Computed values

[PBE] CoCu [Pm-3m] (remark: doubtful: it includes the strain energy of another functional's geometry): energy per atom referenced to the Cm structure = 136.6 meV atom⁻¹
[rVV10] VPtS2Se2 [C2/m]: V/N = 20 Å3/atom
[PW91] SrCuP [P63/mmc]: mean density of states in a window of roughly ±0.2 eV centred on EF = 0.109 states/eV per atom
[PBE] YAl2BN4 [Pm]: calculated density = 3.872 g cm⁻³, average nearest-neighbor distance ⟨dNN⟩ = 1.782 Å, a = 4.992 Å, b = 3.250 Å, unit-cell parameter c = 5.545 Å, conventional-cell β = 91.10 deg
[r2SCAN] V2HfTa2C5 [Immm], (010) biaxial strain, ε = +0.8%: strain energy Es = 2.939 meV atom⁻¹, average in-plane normal stress (+ tensile, − compressive) = 5.426 GPa
[LDA] Al3P2As [P3m1]: elastic modulus C13 = 45.30 GPa, elastic modulus C33 = 163.0 GPa, elastic modulus C44 = 39.45 GPa
[HSE06@PBE] PbCd2ZnSe4 [P3m1], at 4.5 GPa: calculated VBM–CBM gap = 1.7 eV
[GW (G0W0@PBE)] α-germanium(II) telluride [R3m]: calculated VBM–CBM gap = 0.5 eV; vs measured: optical gap 0.5 eV
[PBE] In [Fm-3m]: calculated density = 7.043 g cm⁻³, average nearest-neighbor distance ⟨dNN⟩ = 3.370 Å, a = 4.766 Å, minimum pair distance r_min around In sites = 3.370 Å; vs measured: In (face-centred tetragonal, I4/mmm): density 7.29 g/cm³ (293 K, X-ray diffraction)
[PBEsol] 4H-zinc(II) sulfide, initially P63mc: V/N = 19 Å3/atom; vs measured: volume 19.81 Å³/atom (4-layer polytype, diffraction)
[r2SCAN] VTa [P-3m1]: calculated density = 11.90 g cm⁻³, average nearest-neighbor distance ⟨dNN⟩ = 2.626 Å, a = 2.912 Å, unit-cell parameter c = 8.812 Å, ⟨dNN⟩ (V site, 12-fold coordination) = 2.769 Å
[PBE] Hf4AlN3 [P63/mmc] (remark: doubtful: it includes the strain energy of another functional's geometry): formation enthalpy = -1.4 eV per atom
[SevenNet-l3i5 (machine-learned potential)] Ni4MgSi [P-6m2]: Hill shear modulus = 36.03 GPa, E_VRH = 101.1 GPa, elastic modulus C11 = 260.4 GPa, elastic modulus C12 = 189.0 GPa, elastic modulus C13 = 101.0 GPa, elastic modulus C33 = 277.9 GPa
[PBE] Y2GaAlN4 [Cm]: directionally averaged hole effective mass (harmonic mean) = 3.036 m_e
[PW91] Ti2GeSi3 [P2/c]: calculated VBM–CBM gap = 0.0 eV
[PET-MAD-S 1.6 (machine-learned potential)] Hf2WMo3N6 [P3m1], at 6 GPa: V/N = 10 Å3/atom
[PBEsol] CsLiTa2O6 [Fm-3m]: calculated VBM–CBM gap = 2.1 eV
[AM05] AlAg [Pm-3m] (remark: without LO-TO splitting): ω_max(Γ) = 196 cm-1
[PBE] MgO [Fm-3m]: calculated smallest direct gap = 4.510 eV; vs measured: band gap 7.7 eV (approximate)
[LDA] zinc monoxide [F-43m]: V/N = 11 Å3/atom; vs measured: ZnO (P63mc): volume 11.90 Å³/atom (298 K, diffraction)
[SevenNet-l3i5 (machine-learned potential)] TiIr3O8 [C2/m]: formation enthalpy = -1.3 eV per atom
[MACE-MPA-0 (machine-learned potential)] ZrOTe [I-4m2]: formation enthalpy = -1.2 eV per atom
[r2SCAN] NiCuAl3 [I4mm]: mean density of states in a window of roughly ±0.2 eV centred on EF = 0.376 states/eV per atom
[AM05] HfZr3O8 [P-4m2], (001) biaxial strain, ε = -4.5%: calculated smallest direct gap = 4.306 eV
[PBE0] wurtzite indium mononitride: calculated smallest direct gap = 1.421 eV; vs measured: band gap 0.7 eV (photoluminescence)
[PBEsol] In2Ga3Al3N8 [Pm]: calculated VBM–CBM gap = 1.4 eV
[PBE+D2] scandium(III) oxide [R-3c] (remark: doubtful: it includes the strain energy of another functional's geometry): formation enthalpy = -3.5 eV per atom; vs measured: Sc2O3 (Ia-3): formation enthalpy -1906.7 kJ/mol (298 K)
[PBE] Ta3Co8Al [R3m], at 15 GPa: a = 4.646 Å, unit-cell parameter c = 22.75 Å, calculated density = 12.20 g cm⁻³, average nearest-neighbor distance ⟨dNN⟩ = 2.433 Å, distance from cobalt to the closest atom in its first coordination shell = 2.303 Å, first-shell Co bond distance (max.) = 2.341 Å
[WC] SnReS4, 2D form (remark: doubtful): mean density of states in a window of roughly ±0.2 eV centred on EF = 0.171 states/eV per atom
[PBE] Na2AuInP2 [P-4m2]: lowest optical phonon frequency at Γ (imaginary shown as negative) = -90.53 cm-1
[r2SCAN+D3(BJ)] Au5HI4 [I4/mmm]: lowest optical phonon frequency at Γ (imaginary shown as negative) = -652.4 cm-1
[PET-MAD-S 1.6 (machine-learned potential)] Na2Be2AsSb [P-6m2]: V/N = 21 Å3/atom